Task: estimate the hybrid DFT (HSE06) result for monoclinic Sn3WO6 (C2/m, monoclinic).
Answer: net magnetization 0.0 μB/atom

Q: What does hybrid DFT (HSE06) give for Ca3Lu2Ta2Mo3O20 (C2/c)?
A: The formation enthalpy is -2.9 eV per atom.

Task: estimate the DFT (r2SCAN) result for monoclinic HfZr7O12S4 (P21, monoclinic).
Answer: B0 165 GPa

Q: What does Boltzmann equation in PET-OMat, on a structure that the potential relaxed and DFT didn't give for rhombohedral Mg3VO4 (R-3m, rhombohedral) (temperature: 300)?
A: The MLIP-BTE fraction of phonon thermal conductivity arising from intermode tunneling at 300 K is 2.51 %, the proportion of heat-carrying phonon scattering due to 4-phonon interactions at 300 K (Peierls-Boltzmann equation, machine-learning force field) is 11.1 %, the phonon mean free path at 50% cumulative lattice thermal conductivity at 300 K (BTE, machine-learning potential) is 16.1 nm, the MLIP lattice thermal conductivity in the a direction at 300 K from the phonon BTE is 20.93 W/(m·K), the lattice thermal conductivity along the b axis at 300 K from the Boltzmann transport equation with a machine-learning potential is 20.93 W/(m·K) and the c-axis lattice thermal conductivity at 300 K from the Boltzmann transport equation with a machine-learned potential is 13.79 W/(m·K).

Q: What does DFT (r2SCAN) give for the (110) cubic RhPdAl2 surface (Fm-3m, cubic)?
A: The surface energy σ is 1.4 J/m^2.

Task: estimate the r2SCAN+rVV10 result for orthorhombic CuAsSe2 (Pnma, orthorhombic).
Answer: mass per unit volume 5.66 g/cm³, formation energy with respect to competing phases 23 meV/atom and cohesive energy per atom 3.29 eV per atom

Q: What does DFT (r2SCAN) give for MnCoGe (Ima2)?
A: The largest site-resolved magnetic moment is 3.49 Bohr magnetons, the saturation magnetization is 1.31 T, the Fermi-level spin polarization magnitude is 4 % and the FM stabilisation energy against the most favourable competing order is 111 meV per magnetic atom.
In experiments on MnCoGe (hexagonal Ni2In-type, P63/mmc), the ordered moment is 2.4 μB (for Mn, NMR). In experiments on MnCoGe (orthorhombic TiNiSi-type, Pnma), the saturation moment per atom is 1.287 μB (literature measurement).

Q: What does r2SCANh give for orthorhombic GaSi4As (P212121, orthorhombic)?
A: The atomic volume is 22 Å^3/atom.

Q: What does hybrid DFT (HSE06) give for Cs2Tl8Al10HfGe9O40 (P1)?
A: The clamped-ion dielectric permittivity ε(∞) is 2.98, the lowest optical phonon frequency at Γ is 19 1/cm and the maximum phonon frequency ω_max at Γ (with NAC) is 1022 1/cm.

Q: What does DFT (r2SCAN) give for tetragonal NiCd (P4/mmm, tetragonal)?
A: The atomic volume is 15 Å^3/atom.
Experimentally, NiCd (Fd-3m) has a volume of 15.41 Å³/atom (293 K, diffraction).

Task: estimate the AMSET without the carriers' screening of phonons (r2SCAN's bands fitted to HSE06's, with spin-orbit coupling) result for orthorhombic Zn2AsP (Pca21, orthorhombic) (temperature: 600, bands: hse06, carriers: electrons, doping: 19).
Answer: AMSET-calculated electron mobility μe at 600 K 139 cm² V⁻¹ s⁻¹, electron drift mobility along the second-best axis at T = 600 K from AMSET 140 cm² V⁻¹ s⁻¹, polar optical phonon (POP) fraction of intrinsic electron scattering at 600 K 95 %, polar optical phonon scattering rate of electrons in the pure crystal at 600 K 44.3 per ps, electron drift mobility μ computed using AMSET at a carrier density of 10¹⁹ cm⁻³ and 600 K 117 cm² V⁻¹ s⁻¹ and AMSET n-type conductivity at 600 K for n = 10¹⁹ cm⁻³ 187 S/cm

Task: estimate the DFT (r2SCAN) result for LiVO3 (P21/c).
Answer: mass per unit volume 2.98 g/cm³, formation energy with respect to competing phases -5 meV/atom and cohesive energy per atom 5.48 eV per atom
In the lab, LiVO3 (monoclinic, C2/c) shows a density of 3.0005 g/cm³.